Simulation summary

Formula, Space group, Theory, Remark, Result, expt.
In4SnSe4, Pa-3, DFT (r2SCAN), -, theoretical direct gap Eg^dir 1.31 eV; theoretical SOC-corrected band gap 1.19 eV, "band gap 1.6 eV (powder, diffuse reflectance UV-visible spectroscopy)"
Y3W(PO4)4, P1, hybrid DFT (HSE06), -, theoretical direct gap Eg^dir 3.69 eV, -
TlHoTe2, R-3m, hybrid DFT (HSE06), 4f levels left out, theoretical direct gap Eg^dir 1.97 eV, -
V3MoO6, R3, DFT (r2SCAN), -, theoretical direct gap Eg^dir 0.28 eV, -
AgCuCdGeSe4, I-4, HSE06+D3, -, theoretical direct gap Eg^dir 0.95 eV; theoretical SOC-corrected band gap 0.86 eV; density 5.87 g/cc; decomposition energy ΔEd (compound minus competing phases) 12 meV atom⁻¹, -
NaGaO2, Pna21, hybrid DFT (HSE06), -, theoretical direct gap Eg^dir 4.69 eV; theoretical SOC-corrected band gap 4.69 eV, -
Mg4ZrTi5O16, Cm, r2SCANh, -, theoretical direct gap Eg^dir 4.19 eV; theoretical SOC-corrected band gap 4.07 eV; density 3.94 g/cc; decomposition energy ΔEd (compound minus competing phases) 83 meV atom⁻¹, -
ZnGaAsS, R3m, hybrid DFT (HSE06), -, theoretical direct gap Eg^dir 1.92 eV, -